Calculated properties

ScAlN2 (P4/mmm) by revPBE -> calculated band-gap energy 0.74 eV
vacancy-ordered double perovskite Cs2PtCl6 by PBE -> calculated band-gap energy 1.96 eV; vs observed: optical gap 2.16 eV (powder)
Tl2CsScF6 (I4/m) by PBEsol -> calculated band-gap energy 3.98 eV
cubic Cs2SnBr6 by PW91 -> calculated band-gap energy 1.31 eV
MgO (Fm-3m) by PBEsol -> calculated band-gap energy 4.70 eV; vs observed: band gap 7.7 eV (rock salt)
fluorite CdF2, +2% biaxial strain in the (111) plane by LDA -> calculated band-gap energy 2.58 eV; vs observed: unstrained CdF2 (Fm-3m): band gap 8.0 eV (approximate value)
InGaAl2N4 (P3m1), +1% uniaxial strain along [0001] by PBE0@PBE -> calculated band-gap energy 2.87 eV
CaF2 (P4_2/mnm), +3.6% biaxial strain in the (001) plane, other dimensions held by GW (G₀W₀@PBEsol) -> calculated band-gap energy 10.09 eV; vs observed: unstrained CaF2 (Fm-3m): band gap 12.0 eV (298 K)